DFT results

HSE06 run on AgAuS₄SiZn (space group I4̄), biaxially strained by -1% in the (001) plane finished: computed lowest direct band-gap energy E_dir = 2.042 eV, harmonic average of the effective mass of holes over crystal directions = 0.991 m0, strain energy per atom = 1.076 meV/atom, mean in-plane normal stress in the tension-positive convention = -0.756 GPa
HSE06+D3 run on C₂HgN₂Se₂ (space group C2/m) finished: computed lowest direct band-gap energy E_dir = 3.138 eV, harmonic average of the effective mass of holes over crystal directions = 1.122 m0
M06-2X run on Pb₃Se₉SrTa₂ (space group P3̄m1) finished: computed lowest direct band-gap energy E_dir = 3.290 eV
PBEsol run on In₆S₇ (space group P2₁/m), -0.8% [010] uniaxial strain (remark: doubtful: the gap is so narrow that the bands may be crossed or inverted) finished: computed lowest direct band-gap energy E_dir = 0.067 eV; vs measured: unstrained In6S7 (P21/m): band gap 0.75 eV (intrinsic dark conductivity)
evGW@r²SCAN run on ilmenite CdSnO3 (space group R-3), -2.4% uniaxial strain along [1-100] finished: computed lowest direct band-gap energy E_dir = 3.135 eV; vs measured: unstrained CdSnO3 (ilmenite, R-3): band gap 3.07 eV
GLLB-SC run on AgGaS2 (space group P3m1), -1.5% uniaxial strain along [11-20] finished: computed lowest direct band-gap energy E_dir = 1.524 eV; vs measured: unstrained AgGaS2 (I-42d): band gap 2.76 eV (298 K)
HSE06 run on cubic NaNbO₃, under 2 GPa finished: computed lowest direct band-gap energy E_dir = 3.877 eV; vs measured: NaNbO3 (Pbcm) at ambient pressure: smallest direct gap 4.45 eV (295 K, spectroscopic ellipsometry)
r²SCAN+rVV10 run on BaSn2O3 (space group C2/c) finished: computed lowest direct band-gap energy E_dir = 1.829 eV
HSE06+D3(BJ) run on SO2Cl2 (space group Fdd2) finished: computed lowest direct band-gap energy E_dir = 5.912 eV
HSE06 run on CuZn2GaTe4 (space group I-42m) finished: computed lowest direct band-gap energy E_dir = 1.683 eV
r²SCAN+rVV10 run on C20H10N4S2 (space group P-1) finished: computed lowest direct band-gap energy E_dir = 0.985 eV
r2SCAN run on F₆KSb (space group Fm3̄m), +0.5% [001] uniaxial strain finished: computed lowest direct band-gap energy E_dir = 6.444 eV
r2SCAN run on BiFPbSe₂ (space group P4/nmm), fixed BaBiSe₂F cell finished: computed lowest direct band-gap energy E_dir = 1.109 eV
HISS run on CS2 (space group P42/mnm) finished: computed lowest direct band-gap energy E_dir = 4.153 eV
HSE06 run on Mg4SnSiO8 (space group P3m1) finished: computed lowest direct band-gap energy E_dir = 4.836 eV
r²SCANh run on AsLa₃OS₂ (space group C2/m) finished: computed lowest direct band-gap energy E_dir = 1.018 eV
DD-RSH-CAM run on C₆H₄S₄ (space group P2₁/c), under 3 GPa finished: computed lowest direct band-gap energy E_dir = 2.475 eV
PBEsol run on Cs3KPd2H4 (space group Amm2), on the lattice of Cs3RbPd2H4 finished: computed lowest direct band-gap energy E_dir = 1.025 eV
SCAN0 run on Ag₂CdS₂SeSnTe (space group Cm) finished: computed lowest direct band-gap energy E_dir = 1.556 eV
r²SCAN+D3(BJ) run on S₂Sb₄Se₃Te (space group Pm) finished: computed lowest direct band-gap energy E_dir = 0.415 eV
r²SCAN+D3(BJ) run on C4H20B4Cl2N2O6 (space group P-1), at 1 GPa finished: computed lowest direct band-gap energy E_dir = 4.319 eV
DD-PBE0 run on SiO2 (space group Ia-3d), -0.75% biaxial strain in the (111) plane finished: computed lowest direct band-gap energy E_dir = 10.64 eV; vs measured: unstrained SiO2 (P42/mnm): optical gap 8.75 eV (single crystal, 290 K, optical absorption threshold)
GW (G0W0 from r²SCAN) run on AlIn₃N₆Sc₂ (space group P3m1) finished: computed lowest direct band-gap energy E_dir = 2.448 eV
PBEsol+D3(BJ) run on C10H12N2O4 (space group P-1) finished: computed lowest direct band-gap energy E_dir = 4.231 eV
AM05 run on alpha-Li₃N, biaxially strained by -1% in the (0001) plane finished: computed lowest direct band-gap energy E_dir = 1.262 eV
HSE06 run on Tl2Ga2SeTe3 (space group Fmm2) finished: computed lowest direct band-gap energy E_dir = 0.710 eV
HSE06 run on Zn2P2O7 (space group P21/c) finished: computed lowest direct band-gap energy E_dir = 6.320 eV
PBEsol0 run on Ca₂CdPSb (space group Cmc2₁) finished: computed lowest direct band-gap energy E_dir = 1.945 eV
r²SCAN+D4 run on In₄SSeTe₂ (space group R3m), biaxially strained by +1.5% in the (0001) plane finished: computed lowest direct band-gap energy E_dir = 0.413 eV
GW (G0W0 from PBE) run on tetragonal InSe₂Tl finished: computed lowest direct band-gap energy E_dir = 1.354 eV; vs measured: smallest direct gap 1.36 eV (TlSe type, single crystal, forbidden direct transition fit, optical absorption)
HSE06 run on AgAuO₆Sr₄ (space group Cmcm), under 20 GPa finished: computed lowest direct band-gap energy E_dir = 2.788 eV
SCAN+rVV10 run on C₁₂H₉NOS₂ (space group P2₁/c) finished: computed lowest direct band-gap energy E_dir = 2.856 eV